[MS0] Pd3MgCu2 (space group P-3m1): electronic DOS in a window of about ±0.2 eV centered on the Fermi energy = 0.407 states/eV per atom
[MS0] Co4Ni (space group Immm), +2.4% (100) biaxial strain: electronic DOS in a window of about ±0.2 eV centered on the Fermi energy = 0.636 states/eV per atom, spin polarization around the Fermi energy = -52.03 %, largest local magnetic moment (spin contribution) = 1.781 Bohr magnetons
[BEEF-vdW] τ-manganese aluminum, +0.5% uniaxial strain parallel to [100]: net magnetic moment μ = 1.17 μB/atom
[LDA] ordered In0.25Ga0.5Al0.25Sb (space group Amm2) (remark: without LO-TO splitting): ω_max(Γ) = 318 1/cm
[PET-OMAD-S (machine-learned potential)] Li2HfZn2In (space group I4/mmm): G_Hill = 32.97 GPa, polycrystalline Young's modulus (Hill) = 82.23 GPa, maximum phonon frequency at Γ (simulation cell) = 417.9 1/cm, ΔE_mix vs. P4/mmm Li2HfZn3 and P4/mmm Li2HfIn3 = 5.704 meV per atom, VRH Poisson's ratio = 0.247, longitudinal sound speed in the polycrystalline material = 3.635 km/s
[vdW-DF3-opt2] HgSn (space group Pm-3m) (remark: without LO-TO splitting): ω_max(Γ) = 72 1/cm
[PET-OMat-S+D3(BJ) (machine-learned potential)] tetragonal rutile tin dioxide, +1.5% (100) biaxial strain: strain energy per atom = 3.975 meV per atom, half-trace of the in-plane stress tensor (compression negative) = 3.581 GPa
[HISS] CaAu2 (space group Imma): calculated band-gap energy = 0.00 eV
[r2SCAN+D3(BJ)] Hf3TeSe5 (space group P31m): formation energy = -1.45 eV per atom
[r2SCAN+D3(BJ)] C6H4ClNO2 (space group P1), at 3 GPa: cell parameter a = 3.408 Å, length of lattice vector b = 6.582 Å, unit cell dimension c = 6.719 Å, D_calc = 1.980 g/cm^3, mean nearest-neighbour (NN) spacing = 1.205 Å, shortest center-to-vertex distance in the N coordination polyhedron = 1.326 Å; vs observed: C6H4ClNO2 (P1): a = 3.678, b = 6.937, c = 7.037 Å (single crystal, 90 K, single-crystal X-ray diffraction, on the paper's own axes)
[SevenNet-0 (machine-learned potential)] SrNiGeN (space group P4/nmm): V/N = 16.6 Å³/atom
[rVV10] VSn2S3Se3 (space group R3): V/N = 23.9 Å³/atom